First-principles data

[PET-MAD-S 1.6 (machine-learned potential)] BiYLa (P4/nmm): mean atomic volume = 32.2 Å3/atom
[HSE] ordered Sn₀.₁₂₅Ge₀.₆₂₅Si₀.₂₅ (Amm2): computed energy gap = 0.29 eV
[optB88-vdW] AuPd₃Pt₈ (C2/m) (remark: doubtful: it includes the strain energy of another functional's geometry): excess enthalpy over a mechanical mixture of I4/mmm Pt₂Pd and I4/mmm Pt₂Au = -0.463 meV per atom
[GGA-PBEsol] Ti5W4 (P-3m1) (remark: without LO-TO splitting): maximum zone-center phonon frequency (no LO-TO splitting) = 255 cm-1
[LDA] ZnSiN₂ (R3m), pressure: 3 GPa: mean atomic volume = 10.0 Å3/atom
[N12] Cr2Ru (Fd-3m): electronic density of states near the Fermi level (within about 0.4 eV) = 0.873 states/eV per atom
[r2SCAN+rVV10] VS2 (R-3m), on the lattice of NbS2 (remark: without LO-TO splitting): maximum zone-center phonon frequency (no LO-TO splitting) = 353 cm-1 [observed: unstrained VS2 (P-3m1): highest zone-centre phonon 390 cm⁻¹ (powder, 5 K, far-infrared absorption in a CsI pellet)]
[r²SCAN] Al₇Cu (Fm3̄m): mean atomic volume = 15.3 Å3/atom
[PBEsol+DMFT] NiPtFe (I4mm): largest lasting magnetic moment of any d shell in the paramagnetic regime = 2.573 μB, maximum equal-time d-shell moment = 2.803 μB
[r²SCAN] ordered SrHg₂Al₀.₅In₀.₅Si (C2): E_form = -0.29 eV atom⁻¹
[HSE] ordered CrSe₁.₅S₀.₅ (Cm) (remark: doubtful: the cells may be in different spin or electronic states, so their differences needn't come from the stated change): computed energy gap = 0.00 eV
[GGA-PBEsol] orthorhombic tridymite (SiO₂) (C222₁), biaxial ε∥ = -0.5%, (001) plane: E(ε) − E(0) = 0.138 meV per atom, mean in-plane stress σ∥ (positive = tensile) = -0.300 GPa
[r2SCAN50] ordered ZnS₀.₄Se₀.₆ (Imm2), +2.4% strain applied along the [010] axis: computed energy gap = 5.19 eV [observed: ZnS0.4Se0.6 (alloy, F-43m): band gap 2.83 eV (film, optical transmittance)]
[GGA-PBEsol] YPdAl2 (Cmcm) (remark: without LO-TO splitting): maximum zone-center phonon frequency (no LO-TO splitting) = 345 cm-1
[MACE-MPA-0 (machine-learned potential)] Ta₂NbHfGe₂ (Cmcm): mean atomic volume = 17.9 Å3/atom
[BEEF-vdW] Nb4InSiC2 (P-6m2), on the lattice of Nb4InGaC2: electronic density of states near the Fermi level (within about 0.2 eV) = 0.489 states/eV per atom